Simulation summary

Crystal & Symmetry & Theory & Remark & Result & measured \\
\hline
GdNi & Cmcm & AM05 & - & E$_f$ -0.37 eV atom⁻¹ & formation enthalpy = -60.6 kJ/mol (powder, direct synthesis calorimetry) \\
YCu2 & Imma & LAK & - & E$_f$ -0.21 eV atom⁻¹ & - \\
rhombohedral K$_3$B$_6$O$_{10}$Cl & R3m & SCAN & - & unit-cell parameter a 10.041 angstrom; cell parameter along the c axis 8.824 angstrom & a = 10.075, c = 8.864 Å (296 K, diffraction) \\
zircon-type CrYO$_4$ & - & PBE0 & - & C$_{33}$ 329 GPa; C$_{44}$ 52.9 GPa; C$_{66}$ 17.9 GPa & - \\
CuAl2-type Fe$_2$B & - & rev-vdW-DF2 & - & E$_f$ -0.32 eV atom⁻¹ & formation enthalpy = -66.9 kJ/mol (at 298 K) \\
3R-AlCuO$_2$ & - & revPBE+D3 & - & E$_f$ -1.97 eV atom⁻¹ & - \\
trigonal BiTeI & P3m1 & PBE & - & volume 42.9 Å³ per atom & - \\
ICl & P21/c & B3LYP & it relaxed far from the starting structure & unit-cell parameter a 18.602 angstrom; unit-cell parameter b 8.531 angstrom; cell parameter along the c axis 12.088 angstrom; β angle 100.26 ° & - \\
scheelite-type BaWO4 & I41/a & rev-vdW-DF2 & without LO-TO splitting & highest phonon wavenumber at q = 0 (without LO–TO splitting) 912 cm⁻¹ & highest zone-centre phonon = 924 cm⁻¹ (scheelite, tetragonal, powder, Raman) \\
orthorhombic I & Cmce & r2SCAN & - & ε$_∞$ 9.02 & - \\
hexagonal close-packed Lu & - & r2SCAN & - & C$_{66}$ 32.6 GPa & C66 = 28.03 GPa (hcp, single crystal, 198 K) \\
L12 In$_3$Yb & - & B3LYP & - & unit-cell parameter a 4.799 angstrom & a = 4.616 Å (ordered Cu3Au type) \\
monoclinic Ca$_4$GdO$_{10}$B$_3$ & Cm & vdW-DF3-opt2 & - & computed VBM–CBM gap 3.38 eV & - \\
rhombohedral Sn$_4$As$_3$ & R$\bar{3}$m & r²SCAN+D4 & - & E$_f$ -0.07 eV atom⁻¹ & - \\
Pb5S2I6 & C2/m & r²SCAN+D4 & - & volume 36.6 Å³ per atom & volume = 35.26 Å³/atom (diffraction) \\
monoclinic Bi$_4$O$_9$B$_2$ & P2$_1$/c & PBE+D3 & - & E$_f$ -1.71 eV atom⁻¹ & - \\